Computed values

Formula, Space group, Case, observed, Theory, Remark, Result
Ba2Fe4S3Se3, Amm2, strained +4.5% in shear between [010] and [001], -, SevenNet-l3i5 (machine-learned potential), -, energy relative to the unstrained cell 1.141 meV/atom; shear stress 0.412 GPa
B2 TiRu, Pm-3m, -, a = 3.06 Å, PBEsol, -, density 8.769 g/cm³; mean distance to the nearest neighbour 2.636 Å; lattice constant a 3.044 Å; mean distance from the Ru site to its 8 nearest neighbours 2.636 Å
2H-tungsten ditelluride, P6_3/mmc, -, -, LDA, -, volume 24.3 Å³ per atom
AuAg2, P-3m1, -, -, EAM (force field), without LO-TO splitting, highest zone-center phonon frequency 149 cm⁻¹